Within r²SCAN, BeZnSi2P4 [I-4] is found to have a theoretical density of 2.97 g/cc, an E_compound − E_competing phases of 10 meV per atom and a cohesive energy E_c of 3.94 eV per atom.
Hg3SbBr2Cl [Pm] (carriers: both) was studied in HSE, where its HSE06 conduction-band effective mass in the light-mass direction equals 0.10 m₀, its HSE06 electron effective mass along the heaviest direction equals 0.81 m₀, its HSE06 electron DOS mass equals 0.27 m₀, its assured conduction-band density of states effective mass at the HSE06 level equals 0.27 m₀, its N_v*K* (electrons, HSE06) equals 1.5 and its assured electron Fermi-surface complexity factor N_v*K* at the HSE06 level equals 1.5.
Within r2SCAN+rVV10, CdTe is found to have a direction-averaged CLTE at 300 K (full QHA with r2SCAN) of 4.6 ×10⁻⁶ K⁻¹ and a percentage of the positive CTE contribution offset by negative-Grüneisen modes at 300 K (r2SCAN) of 56 %. When it is measured, the linear thermal expansion coefficient is 5 10⁻⁶/K (300 K).
Within r2SCAN's bands fitted to HSE06's (with spin-orbit coupling), SnSb2Te4 [R-3m] is found to have an E_CBM − E_VBM of the bands used (HSE06+SOC) of 0.17 eV.
SrSn2O3 [Pnma] was studied in HISS, where its calculated E_g (HISS) equals 2.53 eV and its calculated HISS minimum direct gap minus fundamental gap equals 0.07 eV.
Ca3Al2O6 [I4/mmm] was studied in r2SCANh, where its average volume per atom equals 11 Å³ per atom. Experiment gives Ca3Al2O6 (Pm-3m) a volume of 13.43 Å³/atom (diffraction).
Ca3CdTe4 [P-43m] was studied in r2SCAN, of the electrons alone, at long wavelengths, where its Δn equals 0.000 and its refractive index n equals 2.144.
Within r²SCAN, a Ta4SiB(111) slab [P4/mcc] is found to have a surface formation energy of 3.2 J m-2.
CaLa2In3 [P-3m1] was studied in r²SCAN, where its theoretical density equals 6.07 g/cc, its E_compound − E_competing phases equals 10 meV per atom, its cohesive energy E_c equals 3.48 eV per atom and its DOS at E_F equals 0.57 per eV per atom.
LaGaBi2 [P6/mmm] was studied in r²SCAN, where its ratio of the second-largest to the largest principal plasma energy equals 0.58, its fraction of incident solar radiation absorbed by a flat surface equals 40 %, its luminous transmittance in daylight (10 nm film) equals 29 %, its plasmonic FOM (−Re ε/Im ε) at 633 nm equals 0.12, its reflectivity at 633 nm equals 54 % and its absolute reflectance anisotropy between polarizations at 633 nm equals 16 points.
Within r²SCAN, Mg2CdZn2Te5 [I-4m2] is found to have a modulus of rigidity of 17 GPa and a Young's modulus (Y) of 45 GPa.
Within r²SCAN, MnFe2Ga3 [P4/mmm] is found to have a bulk modulus B of 123 GPa.
Pb11Ta5O26 [C2/m] was studied in r²SCAN, where its maximum local magnetic moment equals 0.11 μB, its saturation magnetization equals 0.02 T and its abs((N_↑ − N_↓)/(N_↑ + N_↓)) at E_F equals 26 %.
O3-NaTiO2 was studied in r2SCAN, with independent particles, where its Im(ñ) of the film at 248 nm equals 0.25 and its film refractive index at 248 nm equals 2.58.
Nb4C3 [C2/m] (spin-orbit: if heavy) was studied in linear response in r2SCAN, where its electron-phonon coupling constant equals 0.44.
Within phonons at Γ and the response to a field (r2SCAN), AgZn2InS4 [I-42m] is found to have a relative permittivity ε_r (static, AMSET input) of 9.2 and an effective polar-mode energy E_po of 38 meV.
Within r²SCAN, Ba2TiO4 [P21/c] is found to have an ε(0) of 15.
La3SnO [Pm-3m] was studied in r²SCAN, where its modulus of rigidity equals 37 GPa and its Young's modulus (Y) equals 95 GPa.
chalcopyrite AgAlS2 [I-42d] (temperature: 300) was studied in derived from AMSET without the carriers' screening of phonons (r2SCAN's bands fitted to HSE06's, with spin-orbit coupling), and from the phonons' Boltzmann equation (r2SCAN), where its figure of merit zT at 600 K and optimal hole doping, with κ_l scaled from its 300 K value equals 0.835.
MgHgTe2 [P-4m2] was studied in r2SCAN+rVV10, where its ΔE_f equals -0.6 eV per atom.
Within rev-vdW-DF2, GeI2 [R-3m] is found to have an average volume per atom of 36 Å³ per atom. Experimentally, GeI2 (P-6m2) has a volume of 32.94 Å³/atom (diffraction).
Within r²SCAN, Mn3Al2B2 [P2/m] is found to have a maximum local magnetic moment of 2.81 μB, a saturation magnetization of 0.00 T and an abs((N_↑ − N_↓)/(N_↑ + N_↓)) at E_F of 0.00 %.
tetragonal Sr2MgWO6 was studied in r²SCAN, where its calculated E_g equals 3.5 eV. Measurements on it find an optical gap of 3.6 eV (at room temperature, from the onset of optical absorption).
Within HSE, GaGeTe [R-3m] is found to have a calculated minimum direct energy gap of 0.91 eV and a calculated E_gap with SO coupling of 0.82 eV.
Within AMSET without the carriers' screening of phonons (r2SCAN's bands fitted to HSE06's, with spin-orbit coupling), ZnAlPSe [Pca2_1] (temperature: 900, bands: hse06, carriers: holes, doping: 19) is found to have a p-type Seebeck coefficient S (10¹⁹ cm⁻³, 900 K, AMSET) of 479 μV/K, an AMSET power factor S²σ at optimal hole doping at 900 K of 14.5 μW/(cm K²), a (S²σ)_max for hole doping along the highest-PF axis (AMSET, T = 900 K) of 16.4 μW/(cm K²), an AMSET p-type PF_best/PF_worst at 900 K and the optimal doping for the best axis of 1.3 and a ZT_max (p-type, T = 900 K, κ_ph assumed) of 0.72.
Cu2ZnGeSe2S2 [Pmn2_1] was studied in harmonic phonons in HSE06 (as a correction to r2SCAN's), where its per-axis RMS thermal displacement of Ge atoms at 298 K from HSE06 equals 0.087 Å and its Ge phonon band center from HSE06 equals 209 cm^-1.
MnInAlS4 [I-4] was studied in r2SCAN+rVV10, where its calculated Kane energy at the minimum direct band gap equals 1.10 eV.
Within r²SCAN, Cu2MgSiSeS3 [Cm] is found to have a κ_L along a at 300 K (BTE, r2SCAN) of 5.54 W/m·K, a BTE-calculated b-direction phonon thermal conductivity κ_ph at 300 K in r2SCAN of 5.65 W/m·K, a κ_L along c at 300 K (r2SCAN-BTE) of 5.26 W/m·K, a Λ_50 at 300 K (phonon BTE, r2SCAN) of 140.2 nm, an isotopically pure average lattice thermal conductivity at 300 K (r2SCAN, BTE) of 5.39 W/m·K and a four-phonon contribution to the total scattering rate of heat-carrying phonons at 300 K (BTE, r2SCAN) of 12.2 %.
Within G0W0@r2SCAN, with spin-orbit coupling where it matters, at 300 K, Cd4ZnTe5 [R3m] is found to have a p-type DOS effective mass m_d* at the G₀W₀ level of 0.51 m₀.
Within r2SCAN, with independent particles, NaCl-type ScC is found to have an Im(ñ) of the film at 193 nm of 1.74, a film refractive index at 193 nm of 1.81 and a layer thickness d (OD = 3, λ = 193 nm) of 61 nm.
Mg5Se4S [Cmc21] was studied in HSE, where its ΔE_f equals -1.4 eV per atom.
ilmenite-type LiAsO3 [R-3] was studied in r²SCAN, where its κ_L along a at 300 K (BTE, r2SCAN) equals 28.55 W/m·K, its BTE-calculated b-direction phonon thermal conductivity κ_ph at 300 K in r2SCAN equals 28.55 W/m·K, its κ_L along c at 300 K (r2SCAN-BTE) equals 7.30 W/m·K, its Λ_50 at 300 K (phonon BTE, r2SCAN) equals 56.1 nm, its isotopically pure average lattice thermal conductivity at 300 K (r2SCAN, BTE) equals 21.58 W/m·K and its four-phonon contribution to the total scattering rate of heat-carrying phonons at 300 K (BTE, r2SCAN) equals 6.3 %.